Simulation summary

SrTi(BO3)2 (P63/m) was studied in HSE06, where its theoretical energy band gap equals 4.8 eV.
Na3Al(BO3)2 (P-3m1) was studied in r2SCAN, where its theoretical energy band gap equals 3.5 eV.
Within HSE06 with spin-orbit coupling, chalcopyrite copper aluminum diselenide is found to have a theoretical energy band gap of 2.3 eV. When CuAlSe2 (I-42d) is measured, the band gap is 2.7 eV (chalcopyrite, 298 K).
Within HSE06, RuOsTe4 (P2/m) is found to have a theoretical energy band gap of 1.0 eV.
Ni4PdPt (Amm2) was studied in r2SCAN, where its theoretical energy band gap equals 0.0 eV.
rhombohedral cesium germanium chloride was studied in evGW0, where its theoretical energy band gap equals 3.5 eV.
Within HSE06, CsAgBi2O4 (C2/m) is found to have a theoretical energy band gap of 3.0 eV.
Within r2SCAN+rVV10, CdThV2O8 (I-4m2) is found to have a theoretical energy band gap of 3.5 eV.
Within HSEsol, K2CaCdAs2 (Ibam) is found to have a theoretical energy band gap of 1.4 eV.
RbAu (rubidium auride) (Fm-3m) was studied in r2SCAN, where its theoretical energy band gap equals 2.5 eV.
Ag3AsO4 (silver arsenate) (P-43n) was studied in HSE06, where its theoretical energy band gap equals 1.3 eV. Experimentally, it has a band gap of 1.55 eV (powder, diffuse reflectance).
LiOH (lithium hydroxide) (P4mm) was studied in r2SCAN+rVV10, where its theoretical energy band gap equals 5.0 eV.
Rb2KLuBr6 (Pc) was studied in HSE06, where its theoretical energy band gap equals 5.8 eV.
quartz-type BAsO4 (P3121) was studied in HSE06, where its theoretical energy band gap equals 6.7 eV.
Within HSE06, Tl2BiF5 (P21/m) is found to have a theoretical energy band gap of 4.5 eV.
Within r2SCAN, ScAl (P4/mmm) is found to have a theoretical energy band gap of 0.0 eV.